Simulation summary

According to PBEsol0, alpha-quartz GeO2 (space group P3121) (at 5 GPa) has a computed band gap of 5.7 eV. In experiments on GeO2 (hexagonal, quartz type, P3121) at ambient pressure, the band gap is 6.6 eV.

According to DFT (LDA), ordered Ge$_{0.5}$Si$_{2.5}$N$_4$ (space group I$\bar{4}$) ((110) biaxial strain, ε = -2%) has a mean electron effective mass of 0.62 m_e.

At the revPBE level, Ga3AlAs4 (space group P3m1) shows a volume of 24 Å³/atom.

At the DFT-PBE level, Co3 Ni1 Sn2 (space group Amm2) shows a computed band gap of 0.0 eV.

At the DFT-r2SCAN level, ordered Cd$_{0.5}$Hg$_{0.5}$S (space group P4/mmm) shows a density of states within about 0.2 eV of the Fermi level of 0.212 states/eV per atom and a mean Fermi velocity of 4.831 10⁵ m/s.

At the Tersoff (force field) level, 27R-SiC (space group R3m) (-0.75% uniaxial strain along [1-100]) shows a volume of 10 Å³/atom. In experiments on unstrained SiC (27-layer polytype, R3m), the volume is 10.34 Å³/atom (diffraction).

According to DFT-PBEsol, Mg6 O7 Zn1 (space group C2/m) ((100) biaxial strain, ε = +0.5%) has a longest distance from Zn to its first shell of neighbours of 2.140 Å and a strain normal to the (100) plane of -0.227 %.

At the DFT-PBE level, WMoN2 (space group P-3m1) (-1% biaxial strain in the (0001) plane) shows a volume of 10 Å³/atom.

According to DFT-PBE, ScIn2GaO6 (space group R3) (+2% uniaxial strain along [1-100]) has a mean electron effective mass of 0.28 m_e.

At the DFT-PBEsol level, HfW2N3 (space group P-3m1) shows a volume of 10 Å³/atom.

At the MACE-MPA-0 (machine-learned potential) level, Ge3Zr2HfO9 (space group P-3m1) shows a formation energy of -2.3 eV/atom.

At the MACE-MPA-0 (machine-learned potential) level, C2 N3 Ti5 (space group R$\bar{3}$m) ((0001) biaxial strain, ε = -3%) shows a volume of 9 Å³/atom.

According to MACE-MPA-0 (machine-learned potential), Li1 O3 Sn1 (space group P4mm) has a formation energy of -1.4 eV/atom.

At the B3LYP level, ordered Sn$_{0.5}$Si$_{0.5}$O$_2$ (space group F$\bar{4}$3m) (at 1.5 GPa) shows a computed smallest direct gap of 5.221 eV.

According to PET-OMat-S (machine-learned potential), corundum-type In2O3 (space group R-3c) (-1% biaxial strain in the (0001) plane) has an energy relative to the unstrained cell of 2.382 meV/atom and a mean in-plane stress, positive in tension of -2.885 GPa.

At the DFT-PBEsol level, ordered GaAs$_{0.8}$Sb$_{0.2}$ (space group Cm) (uniaxial strain ε = +1.5% along [010]) shows a computed band gap of 0.2 eV.

At the SevenNet-0+D3(BJ) (machine-learned potential) level, Ga3AlO6 (space group Cm) (-1% uniaxial strain along [001]) shows an energy relative to the unstrained cell of 0.653 meV/atom and a uniaxial stress, positive in tension of -2.041 GPa.

At the PBE+U level, CaCo2Ge2O8 (space group Cc) shows a net magnetic moment of 0.6 μB/atom.

According to DFT-r2SCAN, Pb3 Si5 (space group Pmm2) ((001) biaxial strain, ε = +2%) (remark: doubtful) has an energy relative to the unstrained cell of 5.366 meV/atom.

According to DFT-r2SCAN, Al2 Lu1 O6 Y1 (space group P2$_1$/c) has a mean electron effective mass of 0.42 m_e.

According to DFT (LDA), Co1 Cu1 Ni2 (space group C2/m) (remark: doubtful: it includes the strain energy of another functional's geometry) has a formation energy of 0.1 eV/atom.

At the PET-MAD-S 1.6 (machine-learned potential) level, wurtzite zinc oxide (uniaxial strain ε = +1% along [11$\bar{2}$0]) shows an energy relative to the unstrained cell of 0.369 meV/atom and a uniaxial stress, positive in tension of 1.077 GPa.

According to DFT (LDA), Ca1 O3 Sn1 Zn1 (space group P4mm) has a volume of 14 Å³/atom.

At the rVV10 level, Bi1 Sb1 Sn1 Te4 (space group R3m) shows a formation energy of -0.2 eV/atom.

According to GW (G0W0 from PBEsol), ordered AlP$_{0.75}$As$_{0.25}$ (space group R3m) (+6.75% shear deformation between [1$\bar{1}$00] and [0001]) has a computed band gap of 1.8 eV.

At the DFT-r2SCAN level, Mo1 Se1 Te1 (space group P$\bar{6}$m2) (remark: doubtful: it includes the strain energy of another functional's geometry) shows a formation energy of -0.5 eV/atom.

At the HSE06@PBE level, GeSi2O6 (space group C2) (-1% uniaxial strain along [001]) shows a computed smallest direct gap of 6.862 eV.

According to DFT-r2SCAN, KRb3Ni2O4 (space group Amm2) (-1.2% biaxial strain in the (001) plane) (remark: doubtful: it includes the strain energy of another functional's geometry) has an energy relative to the unstrained cell of -2.459 meV/atom.

According to DFT (LDA), As1 Br1 Ca1 Cd1 (space group Pmm2) (at 1 GPa) (remark: doubtful) has a hole mass (harmonic mean over directions) of 1.810 m_e.

According to WC, Ga1 In1 O3 (space group R$\bar{3}$) ((0001) biaxial strain, ε = +2.4%) has a hole mass (harmonic mean over directions) of 2.283 m_e.

At the GFN1-xTB (tight binding) level, Al1 Ga3 P3 Sb1 (space group P3m1) shows a lowest optical phonon at the zone centre (negative if imaginary) of 30.68 cm⁻¹.

At the DFT-PBE level, CaAl2C2 (space group P2/m) shows a volume of 15 Å³/atom.